We ran r2SCAN on K2NiF4-type Ca2SiO4 and found that its bulk modulus is 171 GPa. Experiment gives Ca2SiO4 (P21/c) a bulk modulus of 103 GPa (powder).
When SrSnGeO5 (P-1) is calculated with G0W0@r2SCAN, the calculated fundamental band gap from G₀W₀ is 5.23 eV.
We ran the study of adsorption in HSE06+D4 (starting from r2SCAN+rVV10's structures) on a (0001) slab of Pt3Se4 (No. 166) and found that its HSE06-D4 adsorption energy of OH is 1.01 eV, its adsorption energy of oxygen from HSE06 with the D4 dispersion correction is 2.29 eV and its HSE06-D4 adsorption energy of O relative to that of OH is 1.27 eV.
We ran G0W0@r2SCAN (with r2SCAN's spin-orbit coupling added) on Ge2SiS6 (Ibam) and found that its minimum vertical band gap from one-shot GW with spin-orbit coupling is 3.54 eV and its calculated offset of the smallest direct gap above the band gap in G0W0 with SOC is 0.26 eV.
We ran r2SCAN on LaPdCu (No. 187) and found that its modulus of rigidity (G) is 16 GPa and its E is 44 GPa.
We ran r2SCAN on the (20-1) surface of KAlTi3O8 (Cm) (remark: may be polar) and found that its E_surf is 1.30 J m⁻².
We ran HSE06 on Pb5Zr2Ti3O15 (No. 38) and found that its volume is 13.6 Å³ per atom.
When AuSb15Si16Te48 (No. 1) is calculated with r2SCAN+rVV10, the modulus of rigidity (G) is 13 GPa and the E is 34 GPa.
When La2Zr2O7 (No. 36) is calculated with HSE06, the calculated Eg^dir is 5.39 eV, the crystal density is 5.84 g cm⁻³ and the energy relative to the most stable decomposition products is 69 meV/atom. Measurements on La2Zr2O7 (pyrochlore, Fd-3m) find a density of 6.05 g/cm³ (ceramic, theoretical X-ray density, XRD lattice constant).
When a (013) slab of BaAu2Ga2 (No. 62) is calculated with r2SCAN, the E_surf is 0.74 J m⁻².
When Pd2Al5 (No. 15) is calculated with r2SCAN, the crystal elongation from the Wulff construction is 1.06, the ECS flatness is 1.18, the area fraction of the dominant facet family in the Wulff shape is 20 %, the ⟨γ⟩_Wulff is 1.083 J m⁻², the ΔEf (5 nm particle) is -0.394 eV/atom and the particle sphericity from the Wulff construction is 0.93.
When PbSb4Te7 (No. 164) is calculated with vdW-DF3-opt2, the formation energy from the elements is -0.16 eV/atom.
When Ba3ZnTiWO9 (No. 156) is calculated with HSE06, of the electrons alone, at long wavelengths, the Δn is 0.045 and the optical refractive index is 2.103.
When TiCu3Al (Cmcm) is calculated with r2SCAN, the ΔE for the lowest-energy site swap of two unlike atoms is 0.65 eV.
When LaAg(CO3)2 (No. 15) is calculated with HSE06, the calculated Eg^dir is 4.98 eV, the calculated electronic band gap Eg with SOC included is 4.91 eV, the crystal density is 4.30 g cm⁻³ and the energy relative to the most stable decomposition products is 23 meV/atom.
When PtGe32Si31 (No. 215) is calculated with r2SCAN, the bulk modulus is 82 GPa.
When YTiNbO6 (Pna21) is calculated with r2SCAN+U, the crystal density is 5.13 g cm⁻³ and the energy relative to the most stable decomposition products is 8 meV/atom.
We ran r2SCAN, against HSE06's band edges on substitutional Cd on the Sr site in K2SrTh2Mo6O24 (No. 2) and found that its donor level below the CBM is 2.97 eV.
When MgAlSiN3 (No. 4) is calculated with HSE06+D3, the magnetization M is 0.00 Bohr magnetons per atom.
When Ta3In (No. 223) is calculated with PBEsol, the formation energy from the elements is 0.10 eV/atom.
We ran r2SCAN+rVV10 on a (001) slab of SrAl2O4 (No. 4) (remark: from the mean of two faces 1.4 eV apart; about 0.7 eV more on a face of like energy) and found that its semilocal EA is 1.69 eV and its depth of the valence band maximum below the vacuum level in semilocal DFT is 6.58 eV.
When Na2Ni(CN)4·3H2O (No. 2) is calculated with r2SCAN, the crystal density is 1.83 g cm⁻³, the energy relative to the most stable decomposition products is 156 meV/atom and the cohesive energy (E_coh) is 4.50 eV/atom.
When a neutral vacancy on the Cu sublattice in LiCu3S3 (No. 148) (Cu-rich limit) is calculated with r2SCAN, the formation energy E_f is 1.28 eV.
We ran HSE06 on Ba8SrAu4TaO16 (P1) and found that its calculated Eg^dir is 1.62 eV.